[DFT (PBE)] PbMgO2 in P4/nmm, (100) surface, 9.6 Å film: E_vac − E_VBM = 5.0 eV
[DFT (PBE)] TiCu2Cs2Se4 in P4_2/mcm, Pt_Cu center, 1 out of 8 (remark: doubtful: the moment doesn't fit the electron count, so bands are partly filled on this k-mesh): theoretical largest energy gap near the Fermi level = 0.873 eV, theoretical HOMO-LUMO energy gap ΔEHL = 0.000 eV
[r2SCAN meta-GGA] ZnCdSeTe in R3m, (11-20) face, 8.6 Å thick film: specific surface energy = 0.3 J/m²
[DFT (PBE)] titanium(III) nitride (TiN), Nb_Ti center, 1 out of 16: DOS within ~0.4 eV of EF = 0.416 states/eV per atom
[HSE06 hybrid DFT] bct C in I4/mmm, (101) surface, 4.3 Å film, hydrogen-capped: E_vac − E_VBM = 4.3 eV
[DFT (PBE)] SiAl2 in P-3m1, (10-10) face, 7.4 Å thick film: average nearest-neighbor distance = 2.683 Å, separation of the film's two opposite outermost atomic planes = 6.502 Å, smallest interatomic separation = 2.635 Å
[PBE+D3] arsenolamprite (arsenic), 2D sheet, thickness 1 layer: E_vac − E_VBM = 4.5 eV
[revPBE] beta-elemental tin, Pb_Sn center, doped with 12.5% lead: DOS within ~0.4 eV of EF = 0.503 states/eV per atom
[DFT (PBE)] MgZr3 in Pm-3m, (111) surface, 10.2 Å film: work function Φ = 4.0 eV
[PBE+D3(BJ)] In2SeS in Cm: CBM effective mass = 0.10 m_0
[PBE+D4] AuSb2 in Pa-3, (001) surface, 13.3 Å film: DOS within ~0.2 eV of EF = 0.382 states/eV per atom
[PBE+D3(BJ)] AlBNAs in P-6m2: highest Γ-point phonon frequency of the simulation cell = 951.5 1/cm
[DFT (PBE)] Co3Ge2 in P-6m2, (11-20) surface, 5.8 Å film (remark: doubtful: it includes the strain energy of another functional's geometry): specific surface energy = 1.4 J/m²
[optB88-vdW] BN in P-6m2, neutral N vacancy (site 2 of 2), 36-atom cell: M_tot per cell = 1 μB, largest local spin magnetic moment μ_spin = 0.184 μB
[DFT (PBEsol)] Mo2Ti2CN3 in Imm2: DOS within ~0.2 eV of EF = 0.358 states/eV per atom
[PET-OMat-S (machine-learned potential)] MnCoP in P-62m: mean atomic volume = 11 Å³ per atom [experimental value: MnCoP (Pnma): volume = 11.64 Å³/atom (diffraction)]
[SevenNet-l3i5 (machine-learned potential)] Sr3BaF8 in Pm-3m, V_F^× center, 24-atom cell, chemical potentials of the pure elements: defect formation enthalpy ΔHf = 6.2 eV
[PET-OMat-S+D3(BJ) (machine-learned potential)] aluminium nitride (AlN), V_N^× center, 36-atom host supercell, N-rich regime: defect formation enthalpy ΔHf = 4.8 eV
[DFT (PBEsol)] Sn2TiSe6, 2D sheet: work function Φ = 5.7 eV
[DFT (PBEsol)] tetragonal AISe, (110) face, 12.9 Å thick film: CBM depth below vacuum = 4.8 eV
[DFT-LDA] FeCoO4 in P2/m, sheet, 1 layer: DOS within ~0.2 eV of EF = 0.660 states/eV per atom, spin polarization P close to the Fermi level = -82.12 %, largest local spin magnetic moment μ_spin = 1.813 μB
[r2SCAN meta-GGA] Nb6Si2CN3 in Amm2: mean atomic volume = 13 Å³ per atom
[DFT (PBE)] CuNiIrRu in Pmm2, (110) face, 8.7 Å thick film: specific surface energy = 2.1 J/m²
[DFT (PBE)] Sn5Si7 in Cm: DOS within ~0.4 eV of EF = 0.086 states/eV per atom